Simulation summary

Compound & Symmetry & Case & Functional & Remark & Result & measured \\
\hline
CdCl$_{2}$ & - & atomically thin sheet & HSE06@PBE & - & calculated smallest direct gap 5.289 eV & - \\
Mg$_{2}$SnSi$_{2}$O$_{8}$ & C2/m, #12 & constrained to the Mg$_{2}$SnGe$_{2}$O$_{8}$ lattice & HSE06 & - & calculated smallest direct gap 5.118 eV & - \\
Fr$_{4}$CdP$_{2}$ & R$\bar{3}$m, #166 & - & HSE06 & - & calculated smallest direct gap 1.120 eV; hole mass (harmonic mean over directions) 1.069 m_e & - \\
Na$_{2}$SiSe$_{3}$ & P2$_{1}$/c, #14 & - & HSE06 & - & calculated smallest direct gap 3.035 eV & - \\
N & P42/mnm & at 2 GPa & HSE06+D3 & - & calculated smallest direct gap 8.942 eV; hole mass (harmonic mean over directions) 3.756 m_e & N2 (Pa-3): optical gap = 8.5 eV (film, 6 K, VUV absorption) \\
ClBr & P21/c & - & vdW-DF2 & - & calculated smallest direct gap 1.367 eV & - \\
NaCd$_{2}$InSe$_{4}$ & I$\bar{4}$2m, #121 & constrained to the AgCd$_{2}$InSe$_{4}$ lattice & evGW@r2SCAN & - & calculated smallest direct gap 2.529 eV & - \\
C$_{7}$H$_{3}$ClN$_{2}$O$_{2}$ & P$\bar{1}$, #2 & - & GW (G0W0 from HSE06) & - & calculated smallest direct gap 6.144 eV & - \\
CaAsS$_{3}$ & R$\bar{3}$, #148 & - & HSE06+D3(BJ) & - & calculated smallest direct gap 3.190 eV & - \\
K$_{3}$AlF$_{6}$ & Fm$\bar{3}$m, #225 & initially in the Fm-3m phase & GW (G0W0 from PBE) & - & calculated smallest direct gap 10.21 eV & - \\
C4H8N2O2Se & P-1 & - & HISS & - & calculated smallest direct gap 3.862 eV; hole mass (harmonic mean over directions) 3.890 m_e & - \\
Ge & P43212 & - & PBEsol & - & calculated smallest direct gap 0.424 eV & - \\
SnGe$_{5}$Se$_{12}$ & C2, #5 & +2% axial strain in the [100] direction & HSE06 & - & calculated smallest direct gap 2.567 eV & - \\
ScWN3 & Pmc21 & - & RS-DDH & - & calculated smallest direct gap 2.443 eV; median energy of the optical transitions 5.428 eV & - \\
BeZnSn$_{2}$As$_{4}$ & I$\bar{4}$2m, #121 & - & HLE17 & - & calculated smallest direct gap 0.428 eV & - \\
CsAlAsH & P3m1, #156 & +2.4% (0001) biaxial strain, out-of-plane dimension fixed & PBEsol & - & calculated smallest direct gap 1.484 eV & - \\
FrAgSnCl$_{2}$F$_{4}$ & C2, #5 & - & HSE06 & - & calculated smallest direct gap 4.376 eV & - \\
Li2CuCl3 & I4/mmm & - & r2SCAN & - & calculated smallest direct gap 2.768 eV & - \\
NaCuCdS$_{2}$ & P3m1, #156 & pressurized to 4.5 GPa & HSE06 & - & calculated smallest direct gap 1.466 eV & - \\
BaSnO$_{3}$ & R$\bar{3}$, #148 & pressurized to 5 GPa & BLYP+D3 & - & calculated smallest direct gap 2.822 eV & BaSnO3 (cubic perovskite, Pm-3m) at ambient pressure: smallest direct gap = 3.57 eV (single crystal, 300 K, STEM-EELS) \\
In$_{2}$Ga$_{3}$N$_{5}$ & R3m, #160 & uniaxial [11$\bar{2}$0] strain of +1%, laterally clamped & PBEsol & doubtful: the gap is so narrow that the bands may be crossed or inverted & calculated smallest direct gap 0.143 eV & In2Ga3N5 (alloy, P63mc): band gap = 2.05 eV (film, optical transmission) \\
ScAg3As2O8 & C2/m & - & PBEsol & - & calculated smallest direct gap 0.912 eV & - \\
Ga$_{4}$AlBP$_{4}$Sb$_{2}$ & Cm, #8 & constrained to the Ga$_{4}$AlBAs$_{4}$Sb$_{2}$ lattice & HSE06 & - & calculated smallest direct gap 1.187 eV; hole mass (harmonic mean over directions) 0.178 m_e & - \\
CaCuAs & P6$_{3}$/mmc, #194 & - & HSE06 & - & calculated smallest direct gap 1.208 eV & - \\